PBEsol run on TaNbTiN3 (P-62m) finished: mean atomic volume = 10.9 Å³ per atom
PET-OMat-S (machine-learned potential) run on Li2PdIn (F-43m), uniaxially strained by -2% along [111] finished: mean atomic volume = 16.3 Å³ per atom
PBEsol run on Au2SiCO (Amm2) finished: mean atomic volume = 13.7 Å³ per atom
revPBE run on NiAl (Amm2), started as Amm2 finished: mean atomic volume = 12.7 Å³ per atom; vs expt.: NiAl (Pm-3m): volume = 11.96 Å³/atom (diffraction)
PBE+D3(BJ) run on AuBiCl4 (Cmmm), under 6 GPa pressure finished: mean atomic volume = 25.1 Å³ per atom
PBEsol+SOC run on zinc-blende SiGe (F-43m) finished: mean atomic volume = 21.5 Å³ per atom
r2SCAN+rVV10 run on ZrSe2 (P-3m1) finished: mean atomic volume = 25.6 Å³ per atom
optB88-vdW run on C54 TiSi2 (Fddd), +1.5% uniaxial strain along [100] finished: mean atomic volume = 14.6 Å³ per atom; vs expt.: unstrained TiSi2 (Fddd): volume = 14.14 Å³/atom (diffraction)
optB88-vdW run on TaW2Ge3Si3 (I4mm) finished: mean atomic volume = 15.1 Å³ per atom
PBEsol run on PbCdSe2 (R-3m) finished: mean atomic volume = 25.3 Å³ per atom
PET-MAD-S 1.6 (machine-learned potential) run on NaLiFe2P2 (P4mm), -1% biaxial strain parallel to (001) finished: mean atomic volume = 15.0 Å³ per atom
r2SCAN run on ZrRu3C (Pm-3m) finished: mean atomic volume = 13.5 Å³ per atom
LDA run on BiScO3 (P4mm), under 12 GPa pressure finished: mean atomic volume = 12.4 Å³ per atom; vs expt.: BiScO3 (C2) at ambient pressure: volume = 13.73 Å³/atom (diffraction)
PBE run on Y3NiC4 (Immm) finished: mean atomic volume = 13.6 Å³ per atom
PBEsol run on Cd2SSe (P-4m2) finished: mean atomic volume = 26.3 Å³ per atom
r2SCAN+D3(BJ) run on Pt3TeSe5 (P3m1), +1.6% biaxial strain parallel to (0001) finished: mean atomic volume = 21.4 Å³ per atom
PET-OMAD-S (machine-learned potential) run on Y2TaNbO8 (P2), under 4 GPa pressure finished: mean atomic volume = 11.8 Å³ per atom
PET-OMat-S+D3(BJ) (machine-learned potential) run on ScInN2 (R-3m) finished: mean atomic volume = 12.0 Å³ per atom
PBEsol run on Y2Sc2InN5 (R3m), +1% biaxial strain parallel to (0001) finished: mean atomic volume = 12.9 Å³ per atom
PBEsol run on Sn3SiO8 (P2/m) finished: mean atomic volume = 11.1 Å³ per atom
GFN1-xTB (tight binding) run on TiMoS3Se (P3m1) (remark: doubtful: it relaxed to a cell whose proportions differ from the given one's by over 8%) finished: mean atomic volume = 18.1 Å³ per atom
GFN1-xTB (tight binding) run on GaIn5N6 (P3m1), +3% biaxial strain parallel to (11-20) finished: mean atomic volume = 17.1 Å³ per atom
BLYP run on CdHgTe2 (R3m) finished: mean atomic volume = 39.0 Å³ per atom
PBEsol run on TiV4Mo (F-43m), +1.6% uniaxial strain along [001] finished: mean atomic volume = 14.1 Å³ per atom
SevenNet-0 (machine-learned potential) run on Ca2HfZrO6 (I4/m) finished: mean atomic volume = 13.4 Å³ per atom
rev-vdW-DF2 run on CuZr (Cmcm), -3% biaxial strain parallel to (100) finished: mean atomic volume = 17.2 Å³ per atom
PW91 run on LaIrSi3 (I4mm) finished: mean atomic volume = 18.3 Å³ per atom; vs expt.: volume = 17.99 Å³/atom (diffraction)
rVV10 run on TiNbN2 (P4/mmm), +1% uniaxial strain along [100] finished: mean atomic volume = 10.5 Å³ per atom
LDA run on TaMo3N4 (R-3m) finished: mean atomic volume = 10.0 Å³ per atom
PBEsol run on GaAl2 (I4/mmm), uniaxially strained by +0.8% along [100] (remark: doubtful: the k-mesh, or the interpolation on it, may be too coarse) finished: mean atomic volume = 16.7 Å³ per atom
BLYP run on Cu2BiSb (P-6m2), -2% biaxial strain parallel to (0001) finished: mean atomic volume = 22.4 Å³ per atom
PBEsol run on Sn3Ge3N8 (Pm), +1% biaxial strain in the (001) plane finished: mean atomic volume = 14.4 Å³ per atom